| Formula | Symmetry | Method | Spin magnetic moment of Co [Bohr magnetons] | expt. |
|---|---|---|---|---|
| Co2B (dicobalt boride) | I4/mcm | AM05 | 0.92 | ordered moment = 0.764 μB (for Co, saturation magnetization) |